Simulation summary

- CsNbF6 in R-3: PBE0@PBE theoretical band gap 9.01 eV
- tetragonal Si<sub>5</sub>Sn in I-4m2, (001) in-plane biaxial strain of +1.5%: B3LYP theoretical band gap 1.52 eV
- tetragonal ordered Sn<sub>0.25</sub>Si<sub>0.75</sub> in P-4m2, (001) plane strained biaxially by +1.5%, remaining dimensions unchanged: HSE06 theoretical band gap 0.92 eV
- hcp Re in P63/mmc, at 2.5 GPa: PBEsol theoretical band gap 0.00 eV; vs experiment: Re (P63/mmc) at ambient pressure: band gap = 0 eV (a metal, no gap)
- trigonal Al<sub>2</sub>As<sub>3</sub>Ga in P3m1: LDA theoretical band gap 1.14 eV
- SiGe in R-3m: MS2 theoretical band gap 0.73 eV; vs experiment: Si0.5Ge0.5 (alloy, amorphous): optical gap = 1.43 eV (film, hydrogenated a-Si,Ge:H, about 50 at.% Ge, magnetron sputtered, Tauc plot)
- BN in P-6m2, -4.5% biaxial strain in the (0001) plane, other dimensions held: HSE03 theoretical band gap 5.68 eV; vs experiment: unstrained BN (P-6m2): optical gap = 6.04 eV (deep-UV cryogenic micro-photoluminescence of the exciton)
- rock salt SeSr in Fm-3m, -0.8% strain applied along the [110] axis: GW (G0W0@PBE) theoretical band gap 3.43 eV; vs experiment: unstrained SeSr (Fm-3m): band gap = 3.81 eV (single crystal, optical spectra)